First-principles data

GeSSb2Te3 (Cm, No. 8) was studied in rVV10, where its V/N equals 30.6 Å³ per atom.
Within DFT (PBE), hexagonal Cl3La (P63/m, No. 176) is found to have a V/N of 27.4 Å³ per atom.
Ge2SSe2Sn2Te (Pm, No. 6) was studied in rVV10, where its V/N equals 27.8 Å³ per atom.
Experimentally, NiTe2 (P-3m1) has a volume of 22.94 Å³/atom (diffraction). Within SevenNet-l3i5 (machine-learned potential), 1T-NiTe2 (P-3m1, No. 164) is found to have a V/N of 23.1 Å³ per atom.
Mg5PbS2Se4 (Cm, No. 8) was studied in DFT (PBEsol), where its V/N equals 26.6 Å³ per atom.
ordered Ga0.4Al0.6As (Cm, No. 8) was studied in PET-MAD-S 1.6 (machine-learned potential), where its V/N equals 22.9 Å³ per atom.
Within Tersoff (force field), ordered Si0.25Ge0.75 (P-4m2, No. 115) is found to have a V/N of 21.9 Å³ per atom.
NbO10Ta2V (Pm, No. 6) was studied in DFT (PBE), where its V/N equals 17.0 Å³ per atom.
As measured, AgInSe2 (I-42d) has a volume of 27.27 Å³/atom (diffraction). AgInSe2 (P4/nmm) was studied in DFT (PBEsol), where its V/N equals 21.9 Å³ per atom.
As measured, S2Ta (Fmm2) has a volume of 35.06 Å³/atom (diffraction). S2Ta (R-3m, No. 166) was studied in PBE+D3(BJ), where its V/N equals 18.8 Å³ per atom.
AlN5Sc2Y2 (Cm, No. 8) was studied in PET-OMAD-S (machine-learned potential), where its V/N equals 12.1 Å³ per atom.
When Zr2CS (P63/mmc) is measured, the volume is 15.12 Å³/atom (diffraction). Zr2CS MAX phase (P63/mmc) was studied in PET-OMat-S (machine-learned potential), where its V/N equals 15.5 Å³ per atom.